Computed values

HoFe₃Ge₂ (P6₃/mmc) by r²SCAN (remark: 4f moments left out; the magnetic order is undecided) → maximum local magnetic moment 2.79 μB, saturation magnetization 0.00 T, magnitude of the spin polarization at the Fermi level 0.00 %, lowest energy among non-FM spin configurations, referenced to FM -3 meV per magnetic atom
zircon-type CrErO<sub>4</sub> by r2SCAN+U (remark: 4f moments left out) → maximum local magnetic moment 0.80 μB, saturation magnetization 0.15 T, lowest energy among non-FM spin configurations, referenced to FM 5 meV per magnetic atom
orthorhombic SnNi<sub>4</sub>GeO<sub>8</sub> (Immm, orthorhombic) by r2SCAN+U → maximum local magnetic moment 1.68 μB, saturation magnetization 0.00 T, lowest energy among non-FM spin configurations, referenced to FM -87 meV per magnetic atom
hexagonal Co<sub>12</sub>Zr<sub>2</sub>P<sub>7</sub> (P-6, hexagonal) by r²SCAN → maximum local magnetic moment 1.26 μB, saturation magnetization 0.36 T, magnitude of the spin polarization at the Fermi level 31 %, lowest energy among non-FM spin configurations, referenced to FM 29 meV per magnetic atom
triclinic Fe<sub>2</sub>B<sub>2</sub>O<sub>5</sub> (P-1, triclinic) by r2SCAN+U → maximum local magnetic moment 3.43 μB, saturation magnetization 0.00 T, lowest energy among non-FM spin configurations, referenced to FM -4 meV per magnetic atom
orthorhombic AuPd<sub>4</sub> (Immm, orthorhombic) by r²SCAN (remark: the magnetic order is undecided) → maximum local magnetic moment 0.38 μB, saturation magnetization 0.19 T, magnitude of the spin polarization at the Fermi level 70 %, lowest energy among non-FM spin configurations, referenced to FM 3 meV per magnetic atom
monoclinic NpCuTe<sub>2</sub> (P2<sub>1</sub>/c, monoclinic) by r²SCAN → maximum local magnetic moment 3.86 μB, saturation magnetization 0.43 T, lowest energy among non-FM spin configurations, referenced to FM 4 meV per magnetic atom
orthorhombic GaZnMnTi (Pmmm, orthorhombic) by r²SCAN → maximum local magnetic moment 3.56 μB, saturation magnetization 0.00 T, magnitude of the spin polarization at the Fermi level 0.00 %, lowest energy among non-FM spin configurations, referenced to FM -98 meV per magnetic atom
monoclinic ZrSc<sub>4</sub>O (C2/c, monoclinic) by r²SCAN (remark: the magnetic order is undecided) → maximum local magnetic moment 0.15 μB, saturation magnetization 0.00 T, magnitude of the spin polarization at the Fermi level 0.00 %, lowest energy among non-FM spin configurations, referenced to FM -4 meV per magnetic atom
Ba6O5 (C2/m) by r²SCAN (remark: the magnetic order is undecided) → maximum local magnetic moment 0.02 μB, saturation magnetization 0.04 T, magnitude of the spin polarization at the Fermi level 6 %
monoclinic Sc<sub>6</sub>CAs<sub>2</sub> (P2<sub>1</sub>/c, monoclinic) by r²SCAN → maximum local magnetic moment 0.15 μB, saturation magnetization 0.11 T, magnitude of the spin polarization at the Fermi level 12 %, lowest energy among non-FM spin configurations, referenced to FM 9 meV per magnetic atom
Heusler SnMnRh<sub>2</sub> by r²SCAN → maximum local magnetic moment 4.02 μB, saturation magnetization 0.96 T, magnitude of the spin polarization at the Fermi level 65 %, lowest energy among non-FM spin configurations, referenced to FM 135 meV per magnetic atom [experiment: saturation moment per atom 0.775 μB (L21, spontaneous magnetisation at 4.2 or 5 K)]
anti-ThCr2Si2-type BiGd<sub>2</sub>O<sub>2</sub> by r²SCAN → maximum local magnetic moment 6.85 μB, saturation magnetization 0.00 T, magnitude of the spin polarization at the Fermi level 0.00 %, lowest energy among non-FM spin configurations, referenced to FM -8 meV per magnetic atom
cubic ZnMg<sub>3</sub>Y<sub>4</sub> (Im-3m, cubic) by r²SCAN → maximum local magnetic moment 0.11 μB, saturation magnetization 0.06 T, magnitude of the spin polarization at the Fermi level 16 %, lowest energy among non-FM spin configurations, referenced to FM 4.2 meV per magnetic atom
α-MnSO<sub>4</sub> by r2SCAN+U → maximum local magnetic moment 4.25 μB, saturation magnetization 0.00 T, lowest energy among non-FM spin configurations, referenced to FM -5 meV per magnetic atom [experiment: ordered moment 4.8 μB (for Mn, 4.2 K, neutron powder diffraction)]
orthorhombic InSc<sub>5</sub> (Cmcm, orthorhombic) by PBEsol (remark: the magnetic order is undecided) → maximum local magnetic moment 0.22 μB, saturation magnetization 0.07 T, magnitude of the spin polarization at the Fermi level 16 %, lowest energy among non-FM spin configurations, referenced to FM 0.0 meV per magnetic atom